Computed values

Q: What does OFR2 give for Au3Mg (I4/mmm) (uniaxially strained by +2% along [001])?
A: The calculated bandgap is 0.00 eV.

Task: estimate the PBEsol result for Sc3Ti3P2As3Sb (Cm) (in the unit cell of Y3Sc3P2As3Sb).
Answer: calculated bandgap 0.00 eV

Q: What does MACE-MPA-0 (machine-learned potential) give for CaScIrPt (Amm2) (remark: doubtful: it relaxed to a cell whose proportions differ from the given one's by over 8%)?
A: The Voigt–Reuss–Hill shear modulus is 22.15 GPa, the polycrystalline Young's modulus (Hill) is 60.30 GPa, the ν_H is 0.361, the isotropic aggregate V_P is 3.232 km/s, the polycrystalline transverse sound velocity is 1.506 km/s and the θ_D from elastic constants is 185.7 K.

Task: estimate the rev-vdW-DF2 result for BaPb2 (P6/mmm).
Answer: near-Fermi-level density of states (DOS, window half-width ≈ 0.2 eV) 0.691 states/eV per atom and average electron speed at the Fermi level 5.697 10⁵ m/s

Task: estimate the r2SCAN result for Ti4Ru2NiAl9 (P4mm).
Answer: volume per atom 14.7 Å3/atom

Q: What does HSE06 give for La4SnAsTe2 (P2/m) (in the unit cell of La4GeAsTe2)?
A: The calculated bandgap is 0.00 eV.

Task: estimate the r2SCAN result for YGaGe (P63/mmc) (in the unit cell of YSiGe) (remark: doubtful).
Answer: near-Fermi-level density of states (DOS, window half-width ≈ 0.2 eV) 0.282 states/eV per atom

Task: estimate the HSE06+BSE result for AlB6N7 (R3).
Answer: ground-state direct-exciton binding energy 0.936 eV, excitation energy of the lowest-lying bright excitonic state 4.459 eV and BSE refractive index at 589 nm 2.087

Q: What does r2SCAN give for MgZrPd2 (P4/mmm)?
A: The volume per atom is 17.5 Å3/atom.

Task: estimate the HSE06+D3 result for CTe2 (Pbcn).
Answer: volume per atom 38.6 Å3/atom

Q: What does DD-r2SCANH+SOC give for ordered IrI2.5Br0.5 (Cm)?
A: The calculated bandgap is 2.40 eV.

Task: estimate the HSE06 result for Sr4Sb2S (I4/mmm).
Answer: volume per atom 36.9 Å3/atom

Task: estimate the SevenNet-l3i5 (machine-learned potential) result for Sc3RhIr2Ge3 (Amm2).
Answer: bulk modulus B_0 144 GPa

Q: What does r2SCAN give for CdCoF5 (Immm) (spins ferromagnetic)?
A: The calculated bandgap is 0.86 eV.

Task: estimate the r2SCAN result for EuCu2Al (R-3m).
Answer: net magnetic moment μ 1.81 μ_B/atom

Q: What does PBEsol give for ordered Sn0.25Si0.75O2 (C2) (biaxially strained by +1.5% in the (001) plane)?
A: The calculated bandgap is 3.54 eV.

Q: What does r2SCAN give for Ti4IrNi3 (R-3m) (biaxially strained by +1.6% in the (0001) plane)?
A: The out-of-plane strain normal to (0001) is -1.755 %.

Q: What does HSE06+D3 give for C4H5BrN2O (P-1) (-2% biaxial strain in the (001) plane)?
A: The volume per atom is 11.1 Å3/atom.
Experiment gives unstrained C4H5BrN2O (P-1) a volume of 11.53 Å³/atom (293 K, diffraction).

Task: estimate the r2SCAN result for MgCN2 (magnesium cyanamide) (R-3m) (biaxially strained by -1.5% in the (11-20) plane).
Answer: directional harmonic mean hole mass ⟨1/m_h*⟩⁻¹ 1.159 m0, strain energy 4.721 meV per atom and average in-plane normal stress (+ tensile, − compressive) -4.716 GPa

Task: estimate the PET-OMat-S (machine-learned potential) result for RhCo7 (Fm-3m).
Answer: bulk modulus B_0 164 GPa

Task: estimate the SCC-DFTB+LJ (tight binding) result for C22H24S2 (P-1) (under 1.5 GPa).
Answer: calculated direct gap E_g,dir 2.765 eV

Q: What does B1WC give for C8H6Se2 (P21/c) (under 2 GPa)?
A: The calculated bandgap is 3.19 eV.

Task: estimate the r2SCAN+D3(BJ) result for MgAuSb (F-43m) (under biaxial strain of +2% in the (001) plane, other dimensions fixed).
Answer: near-Fermi-level density of states (DOS, window half-width ≈ 0.2 eV) 0.144 states/eV per atom

Task: estimate the PBEsol result for Zr2NiSi (Pmmn).
Answer: volume per atom 17.0 Å3/atom